With DFT-PBEsol, we obtain for Ti5In4 (I4/mmm, No. 139) a N(E) within ~0.2 eV of E_F of 0.840 states/eV per atom.
With DFT-PBEsol, we obtain for Ba4Ni (Pm-3m, No. 221) a N(E) within ~0.2 eV of E_F of 0.828 states/eV per atom, a shear modulus (VRH average) of 9.76 GPa, a VRH-averaged elastic modulus E of 24.02 GPa, a single-crystal elastic constant C11 of 26.95 GPa, a single-crystal elastic constant C12 of 8.79 GPa and a single-crystal elastic constant C44 of 10.24 GPa.
Calculations on Ca2Ti2O5 (P4/mmm, No. 123) with DFT-HSE06 yield an enthalpy of formation of -2.97 eV per atom.
With r²SCAN+D3(BJ), we obtain for C6H16O4P2 (P-1, No. 2) (pressure: 8 GPa) (remark: doubtful: the cell isn't fully relaxed) a computed minimum direct energy gap of 4.414 eV.
Calculations on La2Ni4ZnGa3 (P-4m2, No. 115) (-1.2% [110] uniaxial strain) with DFT-r2SCAN yield an atomic volume of 17.3 Å3/atom.
With TASK, we obtain for SbS2 (C2/m) a computed minimum direct energy gap of 2.156 eV.
With DFT-HSE06, we obtain for Fe6PtPdMn2 (P4mm, No. 99) (remark: doubtful) an atomic volume of 14.0 Å3/atom.
Calculations on SnGe5Se5Te (P2/m, No. 10) (pressure: 2 GPa) with DFT-r2SCAN yield an atomic volume of 23.0 Å3/atom.
Calculations on ZnTiGa2 (P4/mmm, No. 123) with DFT-HSE06 yield an atomic volume of 15.0 Å3/atom.
Calculations on BeMg2Te2Se (Cm, No. 8) with DFT-PBEsol yield an incompressibility of 44 GPa.
Calculations on Cu4P6N12O (I-43m, No. 217) with HSE03 yield a total magnetic moment per atom of 0.17 μ_B/atom.
With vdW-DF2, we obtain for ZrRuCoGa (F-43m, No. 216) (remark: doubtful: it includes the strain energy of another functional's geometry) an enthalpy of formation of -0.30 eV per atom.
Calculations on MgZnSSe (P6_3mc, No. 186) with WC yield a computed minimum direct energy gap of 1.861 eV.
With DFT-r2SCAN, we obtain for Mg2GeSiN4 (I-4, No. 82) a m_e* of 0.35 m₀.
Calculations on CsTiSe2 (C2/c) with PBEsol+DMFT yield a largest long-lived d-shell local moment in the paramagnetic state of 0.719 μB and a maximum equal-time d-shell moment of 1.578 μB.
Experimentally, unstrained Sr3Ru2O7 (I4/mmm) has a volume of 12.96 Å³/atom (diffraction). With DFT-r2SCAN, we obtain for tetragonal SRO327 ((001) in-plane biaxial strain of -2.4%) an atomic volume of 12.8 Å3/atom.
Calculations on Cs2TeO2F4 (I4/mmm, No. 139) (pressure: 4 GPa) with TPSS yield an atomic volume of 19.1 Å3/atom.
With PET-OMat-S (machine-learned potential), we obtain for K2InH5 (P4/mmm) an incompressibility of 15 GPa.
With MACE-MPA-0 (machine-learned potential), we obtain for Ba2TlNbO6 (Fm-3m, No. 225) an incompressibility of 116 GPa.
Calculations on TiGeSe (P4/nmm, No. 129) with PET-MAD-S 1.6 (machine-learned potential) yield a shear modulus (VRH average) of 67.21 GPa, a VRH-averaged elastic modulus E of 166.8 GPa, a single-crystal elastic constant C11 of 184.3 GPa, a single-crystal elastic constant C12 of 79.53 GPa, a single-crystal elastic constant C13 of 66.43 GPa and a single-crystal elastic constant C33 of 174.2 GPa.
Calculations on RhCuAl2 (P4/mmm, No. 123) with DFT-PBEsol yield a N(E) within ~0.2 eV of E_F of 0.292 states/eV per atom, an average Fermi velocity of 7.309 10⁵ m/s, a shear modulus (VRH average) of 73.50 GPa, a VRH-averaged elastic modulus E of 192.2 GPa, a single-crystal elastic constant C11 of 230.9 GPa and a single-crystal elastic constant C12 of 131.0 GPa.
With GFN1-xTB (tight binding), we obtain for TaW3Se8 (P-6m2, No. 187) (+1% [11-20] uniaxial strain) a N(E) within ~0.4 eV of E_F of 0.329 states/eV per atom, a strain energy per atom of 0.898 meV per atom and a uniaxial tensile stress (negative in compression) of 1.528 GPa.
With SevenNet-l3i5 (machine-learned potential), we obtain for CaFe2B2 (I4/mmm, No. 139) a shear modulus (VRH average) of 51.86 GPa, a VRH-averaged elastic modulus E of 127.3 GPa, a largest normal-mode wavenumber at the simulation cell's Brillouin-zone center of 588.5 cm⁻¹, a Poisson's ratio (Hill) of 0.227, a longitudinal acoustic velocity (polycrystalline average) of 5.804 km s⁻¹ and a speed of sound (shear waves, polycrystal) of 3.449 km s⁻¹.
Calculations on B5N3As2 (Cm) (-1% biaxial strain in the (001) plane) with MACE-MPA-0 (machine-learned potential) (remark: doubtful: it relaxed to a cell whose proportions differ from the given one's by over 8%) yield a strain energy per atom of 1.736 meV per atom and an average in-plane normal stress (+ tensile, − compressive) of -3.143 GPa.
Calculations on Mg4La4Al3CdIn4 (P-43m, No. 215) with DFT-r2SCAN yield an incompressibility of 50 GPa.
Calculations on MoRu2Co (Pmm2, No. 25) with SevenNet-l3i5 (machine-learned potential) yield a lowest zone-center optical phonon frequency (negative if imaginary) of 63.17 cm⁻¹.
With DFT-r2SCAN, we obtain for TaNb2Ru8Co (Cm, No. 8) a shortest Ru nearest-neighbour distance of 2.692 Å and a d_max from Ru to its first coordination shell of 2.778 Å.
Calculations on Ca2PdAu3Ga2 (P3m1) with DFT-HSE06 yield an enthalpy of formation of -0.66 eV per atom.
Calculations on InGaSSe (P63mc) with r²SCAN+D4 (remark: doubtful: it includes the strain energy of another functional's geometry) yield an enthalpy of formation of -0.67 eV per atom.
Calculations on RbKH2S2O6 (P1, No. 1) (uniaxially strained by +3% along [001], zero transverse strain) with PBEsol+D3 yield a computed minimum direct energy gap of 4.889 eV.
Calculations on WGe2 (tungsten digermanide) (I4/mmm, No. 139) ((110) in-plane biaxial strain of -1.2%) with DFT-r2SCAN yield an atomic volume of 14.8 Å3/atom.
With DFT-r2SCAN, we obtain for NiPtSi4 (P21212) (on the lattice of NiPtGe4) a mean nearest-neighbor separation of 2.412 Å and a ⟨d⟩ from the Si site to its 5 NNs of 2.517 Å.